Calculated properties

compound, symmetry, case, observed, method, remark, result
VHf₂N₃, P2₁/m, in the ferromagnetic phase, -, DFT-LDA, doubtful: it includes the strain energy of another functional's geometry, heat of formation -1.88 eV atom⁻¹
SnTeO4, Cmmm, -, -, r2SCAN meta-GGA, -, computed energy band gap 0.81 eV
altaite (PbTe), -, -, volume 33.73 Å³/atom (diffraction), r2SCAN meta-GGA, -, volume per atom 34.9 A^3/atom
Ge₃Si, C2/m, (001) plane strained biaxially by -1%, -, Tersoff (force field), -, volume per atom 21.6 A^3/atom
BiInS₂, P6̄m2, at 3 gigapascals, -, DFT (PBEsol), -, volume strain εV -8.428 %
NiCO₃, R3̄c, (0001) plane strained biaxially by +0.5%, -, r2SCAN meta-GGA, -, strain perpendicular to the (0001) plane -0.484 %
Co₆NbTa, P4/mmm, +1.5% uniaxial deformation along [001], -, SevenNet-0 (machine-learned potential), -, "strain energy 0.977 meV per atom; σ (uniaxial, tension positive) 1.734 GPa"
TiSi, Cmmm, +1% uniaxial deformation along [001], -, DFT (PBE), -, longest Si bond length in the first coordination shell 2.844 Å; mean transverse strain ε_trans -0.433 %
ZrAlN₂, R3̄m, at the lattice parameters of AlMoN₂, -, DFT (PBEsol), -, "near-Fermi-level density of states (DOS, window half-width ≈ 0.2 eV) 0.237 states/eV per atom; average Fermi velocity 7.079 10⁵ m/s"
CrLiPBr, P3m1, -, -, DFT (PBE), -, computed energy band gap 0.51 eV
Al₄PAs₃, Amm2, (001) plane strained biaxially by -1.6%, -, HSE06 hybrid DFT, -, computed energy band gap 1.91 eV
In2Si2O7, C2/m, -1.2% uniaxial strain along [100], -, PET-OMat-S (machine-learned potential), -, "strain energy 1.031 meV per atom; σ (uniaxial, tension positive) -2.210 GPa"
Al₃LuO₆, R3, -, -, DFT (PBEsol), -, directional harmonic mean hole mass ⟨1/mh*⟩⁻¹ 2.373 m_0; VRH shear modulus G 107.8 GPa; Hill-averaged Young's modulus 274.5 GPa; single-crystal elastic constant C11 388.2 GPa; single-crystal elastic constant C12 167.6 GPa
Mo₂Ba₃O₇, I4/mmm, (110) plane strained biaxially by -2%, -, DFT (PBEsol), -, volume per atom 14.0 A^3/atom
MoWSe₄, -, "atomically thin sheet, uniaxial ΔL/L0 = +1.5% along the in-plane direction orthogonal to a shortest lattice vector", -, GFN1-xTB (tight binding), -, lowest zone-center optical phonon frequency (negative if imaginary) 87.94 cm-1
NbAgS₃, R3c, -, -, DFT (PBEsol), -, volume per atom 19.6 A^3/atom
AlInGa₃N₅, Cm, -, -, PET-OMAD-S+D3(BJ) (machine-learned potential), -, incompressibility 186 GPa
GaAl₂N₃, I4/mmm, -, -, DFT (PBEsol), -, volume per atom 8.7 A^3/atom
Al₂Mg₃O₆, R3m, -, -, rigid-ion Morse (force field), -, incompressibility 172 GPa
Fe3MnPt3Ni, P2/m, -, -, MACE-MPA-0 (machine-learned potential), without LO-TO splitting, highest Γ-point phonon frequency 258 cm-1
NiPtCo₂, Cmmm, -, -, DFT-LDA, -, "near-Fermi-level density of states (DOS, window half-width ≈ 0.2 eV) 1.223 states/eV per atom; average Fermi velocity 2.983 10⁵ m/s; degree of spin polarisation around EF -67.70 %; maximum site-projected spin moment 1.688 Bohr magnetons"
Ga₆Mn₆Mg, P6/mmm, -, -, DFT-LDA, doubtful: it includes the strain energy of another functional's geometry, heat of formation -0.04 eV atom⁻¹
hcp Sc, -, -, "bulk modulus 56.6 GPa (α, close-packed hexagonal, 300 K)", DFT (PBEsol), -, incompressibility 57 GPa
TaLaO₄, I4̄m2, +0.5% uniaxial deformation along [110], unstrained TaLaO4 (Cmc21): volume 13.61 Å³/atom (diffraction), DFT (PBEsol), -, volume per atom 16.0 A^3/atom